Calculated properties

orthorhombic TiPdSi2 (space group Pmn21, #31) (+0.5% uniaxial deformation along [001]) was studied in PET-MAD-S 1.6 (machine-learned potential), where its mean atomic volume equals 14.3 Å3/atom. monoclinic SnSi2CO8 (space group C2, #5) was studied in r²SCAN, where its mean atomic volume equals 12.0 Å3/atom. hexagonal Ta4NbVN6 (space group P-6, #174) (under 7.5 GPa pressure) was studied in PET-OMAD-S (machine-learned potential), where its mean atomic volume equals 10.6 Å3/atom. CuSe (space group Fm-3m) was studied in LDA, where its mean atomic volume equals 15.5 Å3/atom. In experiments on CuSe (P63/mmc), the volume is 19.31 Å³/atom (diffraction). orthorhombic Ge2Si (space group Imm2, #44) was studied in PBEsol, where its mean atomic volume equals 21.7 Å3/atom. hexagonal RuCuAl6 (space group P-6m2, #187) (under 2.5 GPa pressure) was studied in PBEsol, where its mean atomic volume equals 14.9 Å3/atom. RhCo (space group P-6m2) (+2.4% biaxial strain in the (10-10) plane) was studied in SevenNet-l3i5 (machine-learned potential), where its mean atomic volume equals 12.9 Å3/atom. hexagonal ordered Si0.5Sn0.5 (space group P-6m2, #187) was studied in WC, where its mean atomic volume equals 26.4 Å3/atom. Within LDA, Ba3Ga3Si2VO14 (space group P321) is found to have a mean atomic volume of 13.4 Å3/atom. Within LDA, cubic double perovskite barium yttrium tantalate (under 2.5 GPa pressure) is found to have a mean atomic volume of 14.3 Å3/atom. Within PET-OMAD-S (machine-learned potential), GeSiC2 (space group R3m) (-1% biaxial strain in the (11-20) plane) is found to have a mean atomic volume of 10.9 Å3/atom. Within PBE, monoclinic TaWMo2P4 (space group Cm, #8) is found to have a mean atomic volume of 14.9 Å3/atom.